HSE06@PBE predicts that Ge$_2$N$_2$O [Cmc2$_1$, #36] ((001) biaxial strain, ε = -0.8%) has a calculated energy gap of 4.4 eV. GGA-PBEsol predicts that Ta$_2$O$_5$ [Cmmm, #65] ((001) biaxial strain, ε = +1.6%) has a V/N of 14 A^3/atom. Measurements on unstrained Ta2O5 (Pmmm) find a volume of 12.73 Å³/atom (diffraction). DFT-LDA predicts that Ga3PAs2 [Imm2] has a bulk modulus K of 80 GPa. GGA-PBE gives GeSc$_4$Te$_7$ [P-3m1, #164] ((0001) biaxial strain, ε = -0.8%) a CBM effective mass of 0.57 mₑ.